Calculated properties

Task: estimate the MACE-MPA-0 (machine-learned potential) result for YAlN2 [P3m1].
Answer: lowest ω_opt(Γ) (< 0 if imaginary) 145.0 cm^-1

Task: estimate the HSE12s+SOC result for monoclinic Ge3 Hf1 N8 Si2 [C2/m, No. 12].
Answer: theoretical electronic band gap 2.6 eV

Q: What does SevenNet-0 (machine-learned potential) give for tetragonal Mg2 Pd1 Zr1 [P4/mmm, No. 123] (remark: doubtful: it relaxed to a cell whose proportions differ from the given one's by over 8%)?
A: The elastic stiffness constant C11 is 77.72 GPa, the elastic stiffness constant C12 is 79.11 GPa, the elastic stiffness constant C13 is 68.52 GPa, the elastic stiffness constant C33 is 104.5 GPa and the elastic stiffness constant C44 is 32.69 GPa.

Q: What does GGA-PBEsol give for tetragonal S4 Sr1 Zn3 [P4/mmm, No. 123]?
A: The average volume per atom is 19 A^3/atom.

Task: estimate the RS-DDH result for rhombohedral Ca1 Ge1 O6 Y2 [R-3, No. 148].
Answer: theoretical minimum direct band gap 7.010 eV

Q: What does GGA-PBEsol give for Hf2WN3 [Immm]?
A: The average volume per atom is 11 A^3/atom.

Q: What does r²SCAN give for rhombohedral As1 S3 Sc1 [R3c, No. 161]?
A: The hole eff. mass (directional harmonic avg.) is 1.167 m₀.

Task: estimate the PET-OMat-S (machine-learned potential) result for PtNiSi4 [R-3m].
Answer: formation energy per atom -0.4 eV per atom

Q: What does rVV10 give for rhombohedral Sn3 Te8 Zr1 [R-3m, No. 166]?
A: The formation energy per atom is -0.2 eV per atom.

Q: What does vdW-DF3-opt1 give for rhombohedral Ge1 Sc2 Te1 [R-3m, No. 166]?
A: The average volume per atom is 23 A^3/atom.

Task: estimate the r²SCAN result for orthorhombic Al4 In1 Sb5 [Imm2, No. 44] (+1.5% biaxial strain in the (001) plane).
Answer: average volume per atom 31 A^3/atom

Q: What does HSE give for hexagonal La2 Li1 Si2 Zn1 [P-6m2, No. 187] (remark: doubtful: it includes the strain energy of another functional's geometry)?
A: The formation energy per atom is -0.6 eV per atom.

Q: What does r2SCAN+rVV10 give for hexagonal Co3 Ge2 Sn1 [P6/mmm, No. 191] (remark: doubtful: it includes the strain energy of another functional's geometry)?
A: The formation energy per atom is -0.1 eV per atom.

Task: estimate the PBEsol+D3(BJ) result for zinc-blende beryllium selenide (at 10 GPa) (remark: without LO-TO splitting).
Answer: ω_max(Γ) 605 cm^-1
Experimentally, BeSe (F-43m) has a highest zone-centre phonon of 501 cm⁻¹ (film, Raman scattering).

Q: What does GGA-PBEsol give for rhombohedral Ni1 Pd1 Pt1 Si3 [R3m, No. 160] (remark: without LO-TO splitting)?
A: The ω_max(Γ) is 386 cm^-1.

Q: What does MACE-MPA-0 (machine-learned potential) give for NaSr2InI5Br [P1]?
A: The S-wave velocity of the polycrystalline material is 1.123 km/s and the Debye temperature Θ_D from the average sound velocity is 105.6 K.